{"formula": "Al2Cd2Se6Zn", "sg": "#1", "xc": "GGA-PBEsol", "mean atomic volume [Å³ per atom]": 25.7}
{"formula": "HgO2 (mercuric peroxide)", "sg": "#205", "xc": "BLYP", "mean atomic volume [Å³ per atom]": 15.2, "expt.": "HgO2 (Pbca): volume = 14.62 Å³/atom (diffraction)"}
{"formula": "K3La2S6Tb", "sg": "#12", "xc": "GGA-PBEsol", "mean atomic volume [Å³ per atom]": 27.2}
{"formula": "KNb3O10Sr2", "sg": "#123", "xc": "DFT-LDA", "remark": "doubtful: it includes the strain energy of another functional's geometry", "ΔE_f [eV/atom]": -3.21}